Ba3Er2P4S16 (Pbcn) was studied in HSEsol, where its average volume per atom equals 24.2 A^3/atom. In experiments on Ba3Er2P4S16 (Pbcn), the volume is 24.56 Å³/atom (293 K, diffraction).
Within rev-vdW-DF2, trirutile Ta2NiO6 is found to have a longitudinal velocity of sound of 6.08 km s⁻¹, a shear sound velocity of 3.19 km s⁻¹ and a Θ_D of 462 K.
Within DFT-PBE, rock salt ScN (No. 225) is found to have an average volume per atom of 11.5 A^3/atom. As measured, it has a volume of 11.46 Å³/atom (diffraction).
Within r2SCANh, SnGeS3 (No. 14) (r2SCAN+rVV10 optimized structure) is found to have a calculated energy band gap of 2.19 eV. Measurements on it find a band gap of 2.23 eV.
FeSO4 (Pnma) was studied in rVV10, where its formation energy per atom equals -1.28 eV/atom. Experimentally, FeSO4 (phase not stated) has a formation enthalpy of -220.5 kcal/mol (298 K).
Within DD-RSH-CAM with spin-orbit coupling, beta-SrCN2 (at the r²SCAN equilibrium geometry) is found to have a calculated smallest direct gap of 6.98 eV.
Within HSEsol, CdEuGeS4 (No. 40) is found to have a formation energy per atom of -1.12 eV/atom.
Within optB88-vdW, kesterite-type ZnCu2GeSe4 is found to have a formation energy per atom of -0.36 eV/atom.